Calculated properties

LDA predicts that orthorhombic silicon(IV) oxide (SiO2) (space group Ima2) (P = 16 GPa) has a calculated band gap of 5.50 eV. When SiO2 (phase not stated) at ambient pressure is measured, the band gap is 8.95 eV.
HSE06@PBE predicts that monoclinic Cd2SeSO6 (space group Pm) has a calculated band gap of 3.77 eV.
LDA predicts that orthorhombic ordered Ge0.5Si0.5O2 (space group Cmmm) (in the unit cell of SnSiO4) has a calculated band gap of 0.74 eV.
PBE+D3(BJ) predicts that hexagonal WTaSe2Te2 (space group P-6m2) has a calculated band gap of 0.00 eV.
HSE06@PBE gives cubic sodium tetrathiophosphate (Na3PS4) (space group I-43m) (uniaxial strain ∥ [111]: +4.5%, transverse dimensions constant) a calculated band gap of 3.36 eV. In experiments on unstrained Na3PS4 (P-421c), the band gap is 4.05 eV (powder, UV-vis diffuse reflectance).
HSE06@PBE gives tetragonal barium aluminum tantalate (Ba2AlTaO6) (space group P4/mmm) ((100)-plane biaxial strain: +1%) a calculated band gap of 2.81 eV.
MS2 gives B2 PtMn (P = 10 GPa) a calculated band gap of 0.00 eV. In the lab, PtMn (P4/mmm) at ambient pressure shows a band gap of 0 eV (metallic, no gap).
GW (G0W0@PBE) predicts that rhombohedral InAlO3 (space group R32) ((0001)-plane biaxial strain: +1%) has a calculated band gap of 4.08 eV.
vdW-DF-cx predicts that cubic LiAg2 (space group Fd-3m) has a calculated band gap of 0.00 eV.
GW (G0W0@PBE) gives orthorhombic ordered Cd0.5Zn0.5F2 (space group Cmmm) (-3% [100] uniaxial strain) a calculated band gap of 6.01 eV.
PBE0@PBE predicts that trigonal MgCdZn8O10 (space group P3m1) has a calculated band gap of 2.49 eV.
HSE06 gives HfO2 (space group P42/nmc) a calculated band gap of 6.33 eV. When HfO2 (monoclinic, P21/c) is measured, the band gap is 5.7 eV.
HSEsol predicts that tetragonal ordered ZnS0.8Se0.2 (space group I-4m2) ((001)-plane biaxial strain: +2.4%) has a calculated band gap of 2.82 eV.
PBE predicts that tetragonal FePt2Ni9 (space group P4/mmm) (+2% [001] uniaxial strain) has a calculated band gap of 0.00 eV.
HSE06+D3(BJ) gives orthorhombic In7P5As2 (space group Imm2) (43% unlike-species pairs, Imm2 ordering) a calculated band gap of 1.12 eV.
HSE06@PBE predicts that In2GaBAs4 (space group I-4) (+2% biaxial strain in the (100) plane, other dimensions held) has a calculated band gap of 0.77 eV.
PBE predicts that NbV (space group Cmmm) (+2.4% biaxial strain in the (010) plane) has a calculated band gap of 0.00 eV.
rev-vdW-DF2 gives trigonal TaSn2Se6 (space group P-3m1) (in the unit cell of VSn2Se6) a calculated band gap of 0.00 eV.
HSE06 gives tetragonal KNaGa2Te4 (space group I422) (+2% [110] uniaxial strain) a calculated band gap of 1.10 eV.
HSE06 gives a freestanding sheet of ZrSnS2Se2 a calculated band gap of 0.50 eV.
PBE predicts that a sheet of Cd3GeSSe2Te has a calculated band gap of 0.00 eV.
HSE06@PBE gives rhombohedral TlSbO3 (space group R-3) a calculated band gap of 3.21 eV.
PBEsol predicts that Ta2Nb2VN5 (space group Imm2) has a calculated band gap of 0.00 eV.
PBE gives Pb3ZnO4 (space group Cm) (on the lattice of Sn3ZnO4) a calculated band gap of 0.94 eV.